Simulation summary

C18H10Cl2O2Te2 [P-1] by HSE06+D3(BJ) (remark: doubtful) -> hole eff. mass (directional harmonic avg.) 3.030 m0
Y4AlS3 [I4/mmm], on the lattice of Y4InS3 by HSE -> bulk modulus K 69 GPa
FeTiSi2 [Fm-3m], on the lattice of MnFeSi2 by r²SCAN -> magnetization M 0.60 μB per atom
SnMnMg [P4/nmm], no spin by GGA-PBEsol -> lattice parameter a 4.074 Å, cell parameter along the c axis 6.542 Å, density 6.054 g/cc, mean NN distance 2.681 Å
Cd3Be2SSe4 [I-4m2], -1.5% biaxial strain in the (001) plane by GGA-PBEsol -> average electron effective mass 0.12 m0
CdHg2ZnTe4 [I-4], -1.6% biaxial strain in the (001) plane by Stillinger-Weber (force field) -> volume 31.9 Å^3/atom
Sn2SSeTe2 [P2] by HSE (remark: doubtful: it includes the strain energy of another functional's geometry) -> energy relative to the C2 ordering with 100% unlike pairs 6.124 meV atom⁻¹
VMnCo4Ga2 [R-3m], R-3m order with 100% unlike pairs by r²SCAN -> calculated Eg 0.00 eV
Cu4RhTi [F-43m] by r²SCAN -> enthalpy of formation -0.19 eV per atom
TiHfP [P-62m], -1% uniaxial strain along [11-20] by WC -> density of states N(E) averaged over approximately EF ± 0.2 eV 0.871 states/eV per atom
BiAgCa2Se4 [P2/m] by optPBE-vdW -> enthalpy of formation -1.13 eV per atom
RuLa2LiO6 [C2/m] by WC (remark: doubtful: it includes the strain energy of another functional's geometry) -> enthalpy of formation -2.69 eV per atom
alpha-nitrogen (N), +1.5% shear strain between [001] and [110] by HSE06+D3(BJ) -> calculated Eg 9.41 eV [measured: N2 (Pa-3): optical gap = 8.5 eV (film, 6 K, VUV absorption)]
BaAg2SnSe4 [I-42m] by HSE -> calculated Eg 0.70 eV [measured: BaAg2SnSe4 (orthorhombic, I222): band gap = 1.42 eV]
HfNiGa [P-62m], +2% uniaxial strain along [0001] by WC -> density of states N(E) averaged over approximately EF ± 0.2 eV 0.395 states/eV per atom
Ga3Ca3Si2SbO14 [P321] by revTPSS (remark: doubtful: it includes the strain energy of another functional's geometry) -> enthalpy of formation -2.49 eV per atom